AlGa3N4 in P3m1, trigonal, +2% [0001] uniaxial strain
functional: GGA-PBE
computed E_gap: 1.96 eV
experiment: AlGa3N4 (alloy, P63mc): band gap 3.95 eV (film, 106 nm, 300 K, spectroscopic ellipsometry)

CoAuAs2S2 in P21, +3% biaxial strain in the (010) plane, other dimensions held
functional: GGA-PBE
mean distance to the closest neighbouring atom: 2.395 Å
minimum distance from As to its nearest neighbors: 2.345 Å
distance from As to its farthest first-shell neighbor: 2.698 Å

Hf3ZrN4 in Cmmm, +1% uniaxial strain along [001]
functional: GGA-PBE
density of states N(E) averaged over approximately EF ± 0.2 eV: 0.323 states/eV per atom
strain energy per atom: 1.310 meV per atom
tension-positive uniaxial stress: 3.423 GPa

ScBa2SbO6 in P4/mmm, tetragonal
functional: r²SCAN
lowest optical-branch frequency at the BZ center (negative for an imaginary mode): 97.53 cm-1

Cu2LaGe2 in I4/mmm, tetragonal
functional: r²SCAN
mean atomic volume: 18.1 A^3/atom

SnTaSr2O6 in P4/mmm, tetragonal
functional: GGA-PBE
cell length a: 4.135 Å
cell length c: 8.358 Å
ρ: 6.634 g/cm^3
mean distance to the closest neighbouring atom: 2.201 Å
minimum distance from Ta to its nearest neighbors: 1.963 Å
distance from Ta to its farthest first-shell neighbor: 2.067 Å

Fe2PtPd in P4/mmm
functional: GGA-PBE
mean atomic volume: 13.9 A^3/atom

B2 CoFe in Pm-3m
functional: LDA
elastic constant C12: 213.8 GPa
elastic constant C44: 150.7 GPa
largest single-site spin moment (m_max): 2.532 μ_B
Hill-averaged Poisson ratio: 0.323
longitudinal wave speed cL in a polycrystal: 6.525 km/s
vt (polycrystal): 3.337 km/s
experiment: ordered moment 3.05 μB (ordered CsCl type, for Fe, approximate)

Mn3NiTe4 in C2/m, monoclinic
functional: MACE-MPA-0 (machine-learned potential)
G_Hill: 19.63 GPa
Young's modulus (Voigt–Reuss–Hill average): 50.55 GPa

MnFe3 in C2/m, -1% biaxial strain in the (001) plane
functional: MEAM (force field)
strain energy per atom: 1.295 meV per atom
mean in-plane stress (negative in compression): -1.796 GPa

Al4PAs2Sb in Amm2, orthorhombic
functional: PET-OMat-S (machine-learned potential)
remark: without LO-TO splitting
ω_max(Γ): 380 cm-1

luzonite AlGa3As4, pressure: 4 GPa
functional: GFN1-xTB (tight binding)
mean atomic volume: 22.1 A^3/atom

magnesium metavanadate (MgV2O6) in C2/m, monoclinic
functional: vdW-DF
computed Eg (direct): 2.590 eV

AlGaScN3 in P3m1, trigonal, +1.8% [1-100]/[11-20] shear strain
functional: LDA
direction-averaged hole mass mh (harmonic mean): 0.619 m₀

Bi2AgS3Br in P2_1/m, monoclinic, -1.2% [100] uniaxial strain
functional: SevenNet-0 (machine-learned potential)
mean atomic volume: 24.8 A^3/atom

Pd2Pt2GeSi3 in Pm, monoclinic, -1.5% [001] uniaxial strain
functional: GGA-PBEsol
density of states N(E) averaged over approximately EF ± 0.4 eV: 0.249 states/eV per atom
strain energy per atom: 1.806 meV per atom
tension-positive uniaxial stress: -2.394 GPa

rocksalt strontium telluride
functional: PET-OMat-S (machine-learned potential)
incompressibility: 34 GPa
experiment: bulk modulus 40 GPa

4H-germanium
functional: PET-OMat-S (machine-learned potential)
mean atomic volume: 24.0 A^3/atom
experiment: Ge (Fd-3m): volume 22.64 Å³/atom (298 K, diffraction)

MoW3Se8 in Pmm2, orthorhombic, +2.4% [010] uniaxial strain
functional: GFN1-xTB (tight binding)
strain energy per atom: 2.245 meV per atom
tension-positive uniaxial stress: 1.447 GPa

TaAlPb2O6 in P4/mmm, tetragonal
functional: LAK
mean atomic volume: 12.5 A^3/atom

Zn2MgN2 in P-3m1, trigonal
functional: LDA
computed Eg (direct): 0.215 eV

Zn3Mg4O7 in Cm, monoclinic
functional: MACE-MPA-0 (machine-learned potential)
formation energy per atom: -2.24 eV atom⁻¹

layered lithium nickel oxide in R-3m, rhombohedral, biaxially strained by +1.5% in the (0001) plane
functional: GGA-PBE
remark: doubtful: the average over energy may be far from the value at the Fermi level itself, and can even change the other way
density of states N(E) averaged over approximately EF ± 0.2 eV: 0.606 states/eV per atom

AlGa4InN6 in P3m1, trigonal
functional: rev-vdW-DF2
conduction-band effective mass: 0.16 m₀

ZnMg6O7 in R-3m, rhombohedral
functional: MS2
computed Eg (direct): 3.776 eV

Ta2S5 in Cmmm
functional: rSCAN
remark: doubtful: it includes the strain energy of another functional's geometry
formation energy per atom: -0.76 eV atom⁻¹

MoZrSi4 in P2, monoclinic, -0.8% [001] uniaxial strain
functional: LDA
mean atomic volume: 14.3 A^3/atom

Sn3In5Cu3Sb in Amm2, orthorhombic, lattice fixed to that of Au3In5Sn3Sb
functional: GGA-PBEsol
mean distance to the closest neighbouring atom: 2.812 Å
average distance from the Cu site to its 8 nearest neighbors: 2.847 Å

AlGa3O6 in R-3, rhombohedral
functional: HSE06@PBE
computed E_gap: 4.67 eV
experiment: Al0.5Ga1.5O3 (alloy, monoclinic beta, C2/m): band gap 5.15 eV (film, XPS energy loss onset)

Ge2Au2Te5 in P-3m1, P-3m1 order with 14% unlike pairs
functional: PET-OMat-S (machine-learned potential)
remark: doubtful: it includes the strain energy of another functional's geometry
E_rel (reference: P-3m1 ordering, 29% unlike pairs): -15.29 meV per atom

AlGa7P8 in P-4m2, tetragonal
functional: MACE-MPA-0 (machine-learned potential)
mean atomic volume: 20.9 A^3/atom

Al2Ga3InN6 in Cm, monoclinic
functional: r²SCAN
direction-averaged hole mass mh (harmonic mean): 0.658 m₀